(11-20) AlN4Sc3 surface (R-3m), 7.8 Å thin film by HSE => IP 3.86 eV
In3P2Sb (P3m1), (11-20) surface, 4.4 Å film by GGA-PBE => electron affinity 3.62 eV
BiSb3Se3Te3 (Cm), chlorine substituting for selenium (next to 6 Sb), 1/9 substitution by PBE+D3(BJ) => lattice parameter along the a axis 7.397 Å, lattice constant b 4.211 Å, lattice parameter c 19.04 Å, doped-site bond distance d_avg, averaged over the 6 nearest neighbours 3.088 Å, volumetric strain based on volume per atom 0.718 %
(100) Al2AsBP2 surface (Imm2), 9.2 Å thin film by GGA-PBE => electron affinity 4.54 eV
(110) Ge2N2O surface (Cmc21), 19.7 Å thin film by GGA-PBEsol => γ_surf 1.41 J/m^2
YCuCoP2 (I-4m2), (100) surface, 3.9 Å film by LDA => work function 4.85 eV
L10 FePt (P4/mmm), (101) surface, 10.9 Å film by MACE-MPA-0 (machine-learned potential) => γ_surf 1.72 J/m^2
BiSbTe3 (R3m), two-dimensional structure, 2 layers thick by r2SCAN+rVV10 (remark: doubtful) => electron affinity 4.26 eV
LaO4Zn3 (P-43m) by GGA-PBEsol => cell volume per atom 14.2 Å3/atom
L12 Fe3Pt (Pm-3m), (111) surface, 8.6 Å film by GGA-PBE => γ_surf 1.90 J/m^2
AgLi (P4/mmm) by PET-MAD-S 1.6 (machine-learned potential) (remark: doubtful: the cell and its end members may not have kept one structure) => enthalpy of mixing ΔH_mix with respect to pure Fm-3m lithium and Fm-3m silver -160.9 meV atom⁻¹
(001) rock-salt CrTe surface, 11.4 Å thin film by r2SCAN+rVV10 => magnetization M 2.00 μB/atom
In2TeSe (R3m), sheet, 3 layers by PBE+D3(BJ) => mean NN distance 2.747 Å, geometric thickness (center to center of the outermost atoms) 22.47 Å, average spacing between adjacent layers 8.499 Å
CaH2O2 (P-3m1), sheet, 1 layer by PBE+D3(BJ) => electron affinity 1.20 eV
WMoN2 (P3m1), (11-20) surface, 5.8 Å film by LDA (remark: doubtful) => density of states within about 0.2 eV of the Fermi energy 0.266 states/eV per atom
Co2GeS2Se (P21) by GGA-PBEsol (remark: doubtful: the gap is so narrow that the bands may be crossed or inverted) => computed energy gap 0.08 eV
NbSe6TaW (Cm) by optB88-vdW => computed energy gap 0.00 eV
(10-10) GePdTi surface (P-62m), 9.6 Å thin film by GGA-PBE => work function 4.42 eV
(100) SiTi surface (Cmmm), 3.6 Å thin film by BLYP (remark: doubtful: it includes the strain energy of another functional's geometry) => γ_surf 0.94 J/m^2
BrCl2Na3 (I4/mmm), neutral missing sodium atom (next to 4 Br and 2 Cl), 30-atom cell, μ_i = μ_i(pure element) by PBEsol+D3 (remark: doubtful: it includes the strain energy of another functional's geometry) => energy of formation 4.85 eV
Ge2SSe (Pm), two-dimensional structure, 2 layers thick by HSE06@PBE (remark: doubtful) => electron affinity 3.33 eV
Sb2SeTe2 (R-3m), two-dimensional structure, 1-layer slab by PBE+D4 => computed E_g (direct) 0.875 eV; vs observed: bulk Sb2SeTe2 (alloy, R-3m): band gap 0.24 eV (300 K, infrared transmission)
(100) Cd2SeTe surface (P4/nmm), 8.3 Å thin film by r²SCAN => IP 5.07 eV
CHfOTi (R3m), zirconium substituting for titanium, 1/7 substitution by GGA-PBE => density of states within about 0.4 eV of the Fermi energy 0.349 states/eV per atom